| Compound | Space group | Case | Functional | Formation enthalpy [eV per atom] | expt. |
|---|---|---|---|---|---|
| orthorhombic Ba$_2$BiInSe$_5$ (barium bismuth indium selenide) | Cmc2$_1$ | - | revPBE+D3 | -1.26 | - |
| C14 TaMn$_2$ | - | - | B3LYP | 0.10 | formation enthalpy -43 kJ/mol (give or take 0.026, by direct synthesis calorimetry) |
| cubic Heusler Ni$_2$MnGa | - | - | r2SCANh | -0.43 | formation enthalpy -119 kJ/mol (give or take 0.04, by high-temperature direct reaction calorimetry) |
| half-Heusler LiCdP | F-43m | - | optB88-vdW | -0.51 | - |
| tetragonal K$_2$ZnSn$_2$Se$_6$ (potassium zinc tin selenide) | P4/ncc | - | BEEF-vdW | -0.75 | - |
| cubic BaTiO$_3$ | Pm-3m | - | LAK | -3.39 | BaTiO3 (P4mm): formation enthalpy -1659.8 kJ/mol (298 K) |
| iridarsenite (IrAs$_2$) | P2$_1$/c | - | B3LYP | -0.54 | - |
| wurtzite-derived BeSiN$_2$ | - | - | HSE06 | -1.31 | - |
| spessartine (Mn$_3$Al$_2$Si$_3$O$_{12}$) | - | - | rev-vdW-DF2 | -2.56 | formation enthalpy -5686.9 kJ/mol (spessartine, 298 K) |
| Sb2O3 | Fd-3m | - | HSE06, corrected for spin-orbit coupling | -1.26 | formation enthalpy -344.3 kcal/mol for Sb4O6, or -1.493 eV/atom (senarmontite, 298 K) |
| tugarinovite (MoO$_2$) | - | - | vdW-DF-cx | -2.05 | formation enthalpy -590 kJ/mol (monoclinic, 298 K) |
| beta-SrCN$_2$ | - | - | vdW-DF-cx | -0.92 | SrCN2 (phase not stated): formation enthalpy -72.5 kcal/mol (298 K) |
| cubic Cs$_2$TeI$_6$ | Fm-3m | - | r2SCAN+D3 | -0.95 | - |
| triclinic KAg$_2$SbS$_3$ | P-1 | - | rev-vdW-DF2 | -0.47 | - |
| kagome Fe$_3$Sn$_2$ | - | - | optB88-vdW | 0.03 | - |
| Na2Ti6O13 | C2/m | - | SCAN | -3.20 | formation enthalpy -6320 kJ/mol (powder, 298.15 K, hydrofluoric acid solution calorimetry) |
| Fe3Si | Fm-3m | - | r2SCAN | -0.20 | formation enthalpy -93.8 kJ/mol (298 K) |
| monoclinic Li$_2$MoO$_3$(TeO$_3$) | P2$_1$/c | - | HSE06, corrected for spin-orbit coupling | -1.78 | - |
| C15 TaCo$_2$ | Fd-3m | - | r2SCAN+D3 | -0.11 | - |
| B2 RhAl | - | geometry: r2SCAN | RPA | -1.10 | formation enthalpy -212.7 kJ/mol (powder, direct synthesis calorimetry) |
| CuCrO2 | R-3m | - | rev-vdW-DF2 | -1.55 | formation enthalpy -670.8 kJ/mol (delafossite 3R, powder, 298 K, third-law analysis of literature emf data with measured heat capacity) |
| VCo3 | P63/mmc | - | LAK | 0.14 | - |
| ZrCl3 | P63/mcm | - | PET-OMATPES (a learned potential that was trained on r2SCAN), at its own relaxed structure and not DFT's | -2.05 | ZrCl3 (ZrI3 type): formation enthalpy -710 kJ/mol, or -1.84 eV/atom |
| L12 ScAl$_3$ | - | - | revPBE+D3 | -0.49 | formation enthalpy -174 kJ/mol (L12 ordered cubic, 300 K) |